Computed values

According to PBEsol, Mg2TaAlB8 (space group #191) has a DOS within ~0.4 eV of EF of 0.150 states/eV per atom, a Voigt–Reuss–Hill shear modulus of 151.8 GPa, a VRH-averaged elastic modulus E of 360.1 GPa, an elastic stiffness c11 of 580.5 GPa, an elastic stiffness c12 of 65.13 GPa and an elastic stiffness c13 of 23.76 GPa.
According to HSE06, Y3CuIn2Al3 (space group #189) has a calculated VBM–CBM gap of 0.00 eV.
At the LDA level, BaRhIrSi2 (space group #119) shows a V/N of 19.3 A^3/atom.
At the PET-MAD-S 1.6 (machine-learned potential) level, A15 Mo3Sn (space group Pm-3n) (+0.8% biaxial strain in the (110) plane) (remark: without LO-TO splitting) shows a highest-frequency Γ mode without LO–TO splitting of 232 cm-1.
At the HSE06 level, Y2Sc2InN5 (space group #71) shows a calculated smallest direct gap of 1.777 eV.
At the PBEsol+D3 level, WZ indium monophosphide (+1.5% uniaxial strain along [1-100]) shows a V/N of 25.6 A^3/atom. As measured, unstrained InP (F-43m) has a volume of 25.27 Å³/atom (diffraction).
At the PBEsol+D3 level, Ca2SiF8 (space group #12) (remark: doubtful) shows a hole effective mass (harmonic mean over directions) of 3.123 m_0.
According to PBEsol, Y5Ge2O12 (space group C2/m) has a V/N of 12.5 A^3/atom.